Compound  Symmetry  Method  Atomic volume [Å³ per atom]  experimental value
TaNiGa  Imma  r2SCAN meta-GGA  14  -
AgInTe2  I-42d  HSE06+D3  32  volume = 33.02 Å³/atom (diffraction)
Ni$_7$Al$_2$O$_{10}$  Pmma  r²SCAN+U  9  -
TaNb$_2$O$_4$(PO$_4$)$_2$F  P2$_1$/c  r²SCAN+rVV10  14  -
Co$_4$Ga$_3$Sn  Im-3m  r²SCAN+rVV10  12  -
RuP3O9  P-1  r2SCAN meta-GGA  14  -
SrAg$_2$SiS$_4$  I222  r²SCAN+rVV10  22  -
Ba2ZnNiO5  P-6m2  r²SCAN+U  15  -
CsTh$_6$Al$_7$Sn$_2$Si$_9$  P-6m2  r2SCAN meta-GGA  23  -
Ca$_2$Ag$_5$  Ibam  r2SCAN meta-GGA  22  -
PbMoO5  C2/c  r²SCAN+U  18  -
Gd$_2$Bi$_4$O$_9$  Ibam  r2SCAN meta-GGA  17  -
Ca$_3$MgTi$_2$O$_8$  P2$_1$/c  r2SCAN meta-GGA  14  -
Mg2MnN2  Ibam  r²SCAN+rVV10  12  -
Co$_3$BeSi$_2$P$_2$  R-3m  r2SCAN meta-GGA  11  -
CsNbF$_6$  R-3  r2SCAN meta-GGA  18  volume = 18.22 Å³/atom (diffraction)
K$_2$B$_5$C$_4$N$_3$  Amm2  r²SCAN+rVV10  15  -
Ba3Zr2S7  Cmcm  r²SCAN+rVV10  25  Ba3Zr2S7 (I4/mmm): volume = 26.55 Å³/atom (295 K, diffraction)
WC-type TaN  -  r2SCAN meta-GGA  11  volume = 10.78 Å³/atom (diffraction)
spinel CoFe$_2$O$_4$  Fd-3m  r²SCAN+U  11  -
Y$_2$ScSi$_2$  P4/mbm  GGA-PBEsol  22  -
Nb$_{10}$ZnAl$_4$  P2/m  r2SCAN meta-GGA  17  -
NbSi  Pnma  r2SCAN meta-GGA  15  -
K3Mn2H2Cl5  Immm  r²SCANh  22  -